Calculations on Tl3Al2F9 (R3m) with r2SCAN yield a volumetric mass density of 6.26 g/cc, a decomposition energy ΔE_d (compound minus competing phases) of 23 meV per atom and a cohesive energy E_c of 4.57 eV atom⁻¹. With r2SCAN+rVV10, we obtain for PaSbTe (#139) (spin-unpolarized) a volumetric mass density of 9.64 g/cc, a cohesive energy E_c of 4.84 eV atom⁻¹ and a N(E_F) of 1.525 per eV per atom. Calculations on NaHF(BF4) (Cc) with r2SCAN yield a formation enthalpy of -2.78 eV atom⁻¹. Calculations on NaCuNiF6 (#7) with HSE06 yield a bandgap calculated with the HSE06 hybrid functional of 2.20 eV. With HSEsol, we obtain for Cs2SrPbI6 (#123) a formation enthalpy of -1.44 eV atom⁻¹. Calculations on CsLuMnS3 (Cmcm) with r2SCAN yield a volumetric mass density of 4.71 g/cc and a cohesive energy E_c of 4.65 eV atom⁻¹. Calculations on Nb9Se (Cmcm) with r2SCAN+rVV10 yield a volume of 17.8 Å³/atom. With r2SCAN+U fit to orders, mean field, we obtain for RaVN2F4 (#119) (transition: Néel) a MFA antiferromagnetic transition temperature T_N by energy-mapping analysis of 306 K. Calculations on BeB2O4 (#11) with PBE yield a volume of 7.3 Å³/atom. Calculations on PaAg2 (R-3m) with optB86b-vdW yield a magnetization M of 0.00 μ_B/atom. Calculations on TlInS2-III (P63/mmc) with r2SCAN+rVV10 yield a volumetric mass density of 6.71 g/cc, a decomposition energy ΔE_d (compound minus competing phases) of -30 meV per atom and a cohesive energy E_c of 3.50 eV atom⁻¹. With r2SCAN, we obtain for Cu2Mn8Se9 (#8) a largest atomic magnetic moment of 4.25 Bohr magnetons, a magnetisation μ_0M of 0.00 T and an energy gain of the FM state over the most stable alternative spin configuration of -127 meV per magnetic atom. Calculations on KNa2Sb (#225) with HSE06's gap, shifted by Allen-Heine-Cardona theory (PBEsol) and a learned potential's expansion (of a structure that only it relaxed) yield a computed E_g(300 K) of 1.25 eV. In the lab, KNa2Sb (Fm-3m) shows a band gap of 1.0 eV. With r2SCAN+U, we obtain for RbNaFeO3 (#63) a formation enthalpy of -1.59 eV atom⁻¹. With r2SCAN+U+rVV10, we obtain for Co2WCl7 (P2/c) a magnetization M of 0.90 μ_B/atom. With a learned potential, on a structure that the potential relaxed and DFT didn't, we obtain for PrMn2As3O12 (#143) a MLIP-relaxed volume (no DFT relaxation) of 11.00 Å³/atom, a formation energy from a machine-learning potential on its own relaxed structure without DFT relaxation of -2.024 eV atom⁻¹ and a MLIP energy above competing phases (MLIP-relaxed structure, no DFT relaxation) of 36 meV per atom. With r2SCAN, we obtain for LaCoO3 (#2) a volumetric mass density of 7.18 g/cc and a cohesive energy E_c of 5.99 eV atom⁻¹. Experiment gives LaCoO3 (R-3c) a density of 7280 kg/m³ (298 K, theoretical density from lattice constants). With r2SCAN+U, we obtain for NiPtO3 (#161) a formation enthalpy of -0.91 eV atom⁻¹. With r2SCAN, we obtain for RhGeS (P21/c) a volume of 16.5 Å³/atom. Calculations on ZnPH (#9) with r2SCAN yield a volumetric mass density of 3.25 g/cc and a decomposition energy ΔE_d (compound minus competing phases) of 60 meV per atom. Calculations on CsLi2Sb (#59) with PBE yield a magnetization M of 0.00 μ_B/atom. Calculations on CsMnBr3 (#194) with r2SCAN+rVV10 yield a volumetric mass density of 4.50 g/cc, a decomposition energy ΔE_d (compound minus competing phases) of -41 meV per atom and a cohesive energy E_c of 3.36 eV atom⁻¹. Measurements on it find a density of 4.3 g/cm³ (CsNiCl3 type, 298 K, pycnometry). Calculations on Na2Ca3Ta2O9 (#155) with PBE yield a volume of 14.4 Å³/atom. As measured, it has a volume of 13.77 Å³/atom (293 K, diffraction). With HSE06, we obtain for LaCuS2 (P21/c) a computed smallest direct band-gap energy E_g,dir of 2.29 eV, a volumetric mass density of 5.33 g/cc and a decomposition energy ΔE_d (compound minus competing phases) of -40 meV per atom. When LaCuS2 (P21/c) is measured, the density is 5.3 g/cm³ (monoclinic, single crystal, X-ray density). Calculations on CsFeO2 (#71) with r2SCAN+U yield a volumetric mass density of 4.30 g/cc and a decomposition energy ΔE_d (compound minus competing phases) of 144 meV per atom. Calculations on Ni2Be5N2 (#71) with PBE yield a magnetization M of 0.00 μ_B/atom. With r2SCAN, we obtain for YNiSn (P-62m) a volumetric mass density of 7.43 g/cc, a decomposition energy ΔE_d (compound minus competing phases) of 25 meV per atom, a cohesive energy E_c of 4.69 eV atom⁻¹ and a N(E_F) of 0.36 per eV per atom. With r2SCAN+rVV10, we obtain for RbGeBr3 (P212121) a volume of 32.5 Å³/atom. Measurements on RbGeBr3 (Pna21) find a volume of 34.80 Å³/atom (diffraction). Calculations on CsPb2F6 (#225) with r2SCAN yield a volume of 22.3 Å³/atom. With HSE06, we obtain for Rb2HgTe (#225) a computed smallest direct band-gap energy E_g,dir of 2.63 eV. Calculations on ordered Hf0.75Zr0.25N (#187) (ion: Cu, by: interstitial) with the learned potential PET-MAD (on structures that it relaxed and DFT didn't) yield an activation energy for interstitial copper hopping from a machine-learning force field of 0.86 eV and an energy barrier for interstitial copper migration in three dimensions from a machine-learned interatomic potential of 1.91 eV. Calculations on Cu3PSeS3 (#31) with an optimally tuned hybrid (PBE-based, with a spin-orbit correction) yield a computed band gap indirectness (E_dir − E_g) from the optimally tuned hybrid of 0.09 eV.